First-principles data

rutile TiO2 [No. 136]
functional: hybrid DFT (HSE06)
mean atomic volume: 10.3 A^3/atom
experiment: volume 10.41 Å³/atom (diffraction)